1. BaThO3 (space group Pm-3m): DD-r2SCANH with spin-orbit coupling calculated E_g 5.1 eV
2. ScSI (space group Pmmn): HSE06 hybrid DFT calculated E_g 2.5 eV
3. Gd7TmGa8O24 (space group #8): HSE06 hybrid DFT (remark: 4f levels left out) calculated E_g 5.7 eV
4. Ag2PbSe2 (space group #164): HSE06 hybrid DFT calculated E_g 1.0 eV
5. InAsSe (space group C2/m): r2SCAN+rVV10 calculated E_g 0.5 eV
6. Cr3TeI7 (space group #156): HSE06 hybrid DFT calculated E_g 1.3 eV
7. Cu8Ga7BO16 (space group #1): HSE06 hybrid DFT calculated E_g 1.6 eV
8. iron pyroborate (space group #2): HSE06 hybrid DFT calculated E_g 3.5 eV; vs experimental value: band gap 3.6 eV (absorption edge from diffuse reflectance)
9. yttrium scandate (space group #62): HSE06 hybrid DFT calculated E_g 6.3 eV; vs experimental value: YScO3 (amorphous): band gap 6.0 eV (film)
10. K4Be3O5 (space group #15): an optimally tuned hybrid calculated E_g 6.7 eV